{"compound": "OY", "space_group": "R-3m", "method": "DFT (r2SCAN)", "cell volume per atom [Å³/atom]": 18.1}
{"compound": "C2H6N4S2", "space_group": "C2/c", "measured": "volume 11.44 Å³/atom (diffraction)", "method": "r2SCAN+rVV10", "cell volume per atom [Å³/atom]": 10.8}
{"compound": "As2FeSc6", "space_group": "P-62m", "method": "DFT (r2SCAN)", "cell volume per atom [Å³/atom]": 20.0}
{"compound": "CdOSr3", "space_group": "P4/mmm", "method": "r2SCAN+rVV10", "cell volume per atom [Å³/atom]": 27.9}